Simulation summary

r²SCAN run on MoSb (No. 194) finished: calculated band gap = 0.00 eV
GGA-PBEsol run on Al2B3N4P (No. 8) finished: density = 3.294 g/cm³, mean distance to the nearest neighbour = 1.668 Å, lattice constant a = 9.215 Å, lattice constant b = 2.898 Å, lattice constant c = 7.235 Å, β of the conventional cell = 115.2 °
LDA+U run on CdZnCl4, atomically thin sheet finished: mean electron effective mass = 0.41 electron masses
GGA-PBE run on 2H-CuGaO2 finished: volume = 11.4 Å³ per atom [experiment: CuGaO2 (R-3m): volume = 11.32 Å³/atom (diffraction)]
MACE-MPA-0+D3(BJ) (machine-learned potential) run on Ca2TiPtO6 (C2/m), -1% biaxial strain in the (010) plane finished: volume = 11.1 Å³ per atom
rev-vdW-DF2 run on Cr2SbBr2I (Pmm2) finished: volume = 26.5 Å³ per atom
LDA run on Sc2AlN3 (No. 71), -3% biaxial strain in the (001) plane finished: energy relative to the unstrained cell = 31.75 meV/atom, mean in-plane stress, positive in tension = -17.59 GPa
PBE+U run on Gd2Pd9Ge3 (No. 15) finished: net magnetic moment = 1.03 μB per atom
RPBE run on NiSi2 (Fm-3m), +1.2% uniaxial strain along [001] finished: volume = 13.7 Å³ per atom [experiment: unstrained NiSi2 (Fm-3m): volume = 13.17 Å³/atom (diffraction)]
GGA-PBE run on Sr2ScS3F (No. 107), at 1.5 GPa finished: change in volume = -2.611 %
GGA-PBEsol run on Mg3CTe (No. 221), +0.8% biaxial strain in the (001) plane finished: calculated smallest direct gap = 0.674 eV
revTPSS run on LiPd (No. 187) finished: calculated band gap = 0.00 eV
GGA-PBEsol run on MnPtCoPd (No. 99), on the lattice of MnFeCoPd finished: net magnetic moment = 1.49 μB per atom
r²SCAN run on Cd3SnSe2Te2 (No. 47) finished: formation energy = -0.45 eV per atom
PBE+U run on Cs2RbMn2F7 (No. 139) finished: net magnetic moment = 0.00 μB per atom
r²SCAN run on Cs2BiVO4 (C2) finished: largest spin moment on one atom = 1.582 μB